Calculated properties

According to PET-MAD-S 1.6 (machine-learned potential), niccolite (nickel arsenide) (+2.25% uniaxial strain along [11-20]) has an atomic volume of 14.1 Å³/atom. Experiment gives unstrained NiAs (P63/mmc) a volume of 14.07 Å³/atom (diffraction).
According to MACE-MPA-0+D3(BJ) (machine-learned potential), SrAl2ZrO6 (P4/mmm) has an atomic volume of 10.1 Å³/atom.
According to PBE+D3(BJ), LiCuBr2 (P-4m2) (-0.75% biaxial strain in the (001) plane) has an atomic volume of 21.8 Å³/atom.
At the GGA-PBE level, Ta2NbAsO10 (Pm) (at 15 GPa) shows an atomic volume of 12.6 Å³/atom.